Computed values

Compound; Space group; measured; Method; Formation energy per atom [eV atom⁻¹]
lanthanum stannate; P2_1/c; La2Sn2O7 (Fd-3m): formation enthalpy = -3091 kJ/mol, or -2.912 eV/atom (drop solution calorimetry with the oxides' enthalpies); r2SCAN; -2.62
NaBa3In; Cmcm; -; r²SCAN+rVV10; -0.24
Rb2NaCrCl6; Fm-3m; -; HSE06; -1.84
Li2SnGeS4; I-42m; -; r²SCAN+rVV10; -0.87
SrDy2O4; Fd-3m; -; r2SCAN; -3.62
BaYCuSe3; Cmcm; -; HSE06; -1.83
high-temperature tetragonal niobium oxyphosphate; -; -; HSE06; -2.58
NdNiO3; Pnma; -; r2SCAN; -2.45